Volume: calculated and measured

Pu2C3-type La2C3
- calculated, PET-MAD-S 1.6 (machine-learned potential): 17.01 Å³/atom
- calculated, PBEsol: 16.46 Å³/atom
- calculated, MACE-MPA-0 (machine-learned potential): 17.24 Å³/atom
- calculated, r2SCAN+rVV10: 17.04 Å³/atom
- calculated, PBE: 17.17 Å³/atom
- calculated, PET-OMat-S (machine-learned potential): 17.01 Å³/atom
- calculated, r²SCAN: 17.24 Å³/atom
- experiment: 17.14 Å³/atom (diffraction)

NdMnO3 (Pnma)
- calculated, r²SCAN: 11.78 Å³/atom
- calculated, r2SCAN+U: 12.08 Å³/atom
- calculated, HSE06: 12.04 Å³/atom
- calculated, r2SCAN+U+rVV10: 11.94 Å³/atom
- calculated, PBE+U: 12.45 Å³/atom
- experiment: 11.90 Å³/atom (diffraction)
- experiment: 11.67 Å³/atom (323 K, diffraction)
- experiment: 11.95 Å³/atom (diffraction)

Sc(IO3)3 (R-3)
- calculated, r2SCAN+rVV10: 14.6 Å³/atom
- experiment: 14.67 Å³/atom (diffraction)

Ce2Te7O17Cl2 (P2/c)
- calculated, r²SCAN: 17.67 Å³/atom
- experiment: 17.18 Å³/atom (100 K, diffraction)

CsSc(HPO4)2 (P21/c)
- calculated, r²SCAN: 12.93 Å³/atom
- calculated, r2SCAN+D3(BJ): 12.7 Å³/atom
- calculated, MACE-MPA-0 (machine-learned potential): 13.57 Å³/atom
- calculated, PBEsol: 12.75 Å³/atom
- experiment: 12.88 Å³/atom (295 K, diffraction)

C18H24I2 (P-1)
- calculated, r2SCAN+rVV10: 8.52 Å³/atom
- experiment: 8.71 Å³/atom (100 K, diffraction)

Pr2Co6Al19 (C2/m)
- calculated, r²SCAN: 15.49 Å³/atom
- experiment: 15.78 Å³/atom (diffraction)

monazite-type PrPO4
- calculated, r²SCAN: 12.52 Å³/atom
- calculated, r2SCAN+rVV10: 12.35 Å³/atom
- experiment: 12.30 Å³/atom (diffraction)

CsEuSiS4 (P212121)
- calculated, r2SCAN+rVV10: 27.41 Å³/atom
- experiment: 27.14 Å³/atom (diffraction)

Zn3Fe2(SeO3)6 (P21/c)
- calculated, r2SCAN+U: 13.8 Å³/atom
- experiment: 13.73 Å³/atom (293 K, diffraction)

CsCl-type YbZn
- calculated, PBEsol: 21.41 Å³/atom
- calculated, r²SCAN: 22.27 Å³/atom
- calculated, PET-OMat-S (machine-learned potential): 21.56 Å³/atom
- calculated, MS0: 21.98 Å³/atom
- calculated, TPSS: 21.61 Å³/atom
- calculated, rVV10: 22.89 Å³/atom
- calculated, HSE06: 25.07 Å³/atom
- experiment: 23.90 Å³/atom (diffraction)

Cu(C4H4N2)(SCN) (P21)
- calculated, PET-MAD-S 1.6+D3(BJ) (machine-learned potential): 11.4 Å³/atom
- calculated, CHGNet 0.3.0+D3(BJ) (machine-learned potential): 10.55 Å³/atom
- calculated, r2SCAN+D3(BJ): 11.15 Å³/atom
- calculated, r2SCAN+rVV10: 11.1 Å³/atom
- calculated, PBE+D3(BJ): 11.36 Å³/atom
- calculated, PBE+D3: 11.53 Å³/atom
- experiment: 12.08 Å³/atom (293 K, diffraction)